Calculated properties

Compound & Space group & Case & observed & Method & Result \\
\hline
Sr & Im-3m & (110) surface, 9.9 Å film & - & PBEsol & specific surface energy 0.40 J m-2 \\
Eu$_3$Sb$_5$O$_{12}$ & I$\bar{4}$3m, cubic & - & a = 11.036 Å (diffraction) & PBEsol & a-axis lattice constant 10.84 Å \\